Calculated properties

According to DFT-PBE, tetragonal TiPbO2Te (P4/mmm) has a density of 7.279 g/cm³, a mean distance to the nearest neighbour of 2.375 Å, a lattice constant a of 4.116 Å, a lattice constant c of 5.584 Å and a mean distance from the Te site to its 6 nearest neighbours of 2.871 Å.
According to DFT-r2SCAN, cubic CsPbBr3 (Pm-3m) has a density of 4.583 g/cm³, a mean distance to the nearest neighbour of 3.218 Å, a lattice constant a of 5.944 Å and a mean distance from the Br site to its 2 nearest neighbours of 2.972 Å. In the lab, it shows a = 5.874 Å (perovskite, high-temperature form). In the lab, CsPbBr3 (orthorhombic, Pnma) shows a density of 4.87 g/cm³ (300 K).
According to DFT-PBEsol, trigonal Ba-Mg-Bi compound BaMg2Bi2 (P-3m1) has a density of 6.024 g/cm³, a mean distance to the nearest neighbour of 3.069 Å, a lattice constant a of 4.851 Å, a lattice constant c of 8.168 Å and a mean distance from the Ba site to its 6 nearest neighbours of 3.520 Å. When it is measured, the density is 5.95 g/cm³ (Al2CaSi2 type, X-ray density) and a = 4.86, c = 8.22 Å (diffraction).
According to DFT-PBEsol, NiSbS (P213) (+2.4% biaxial strain in the (001) plane) has a density of 6.792 g/cm³, a mean distance to the nearest neighbour of 2.392 Å, a shortest distance from S to its first shell of neighbours of 2.320 Å, a longest distance from S to its first shell of neighbours of 2.567 Å and a strain normal to the (001) plane of -1.454 %. As measured, unstrained NiSbS (ullmannite, P213) has a density of 6.65 g/cm³ (specific gravity of mineral).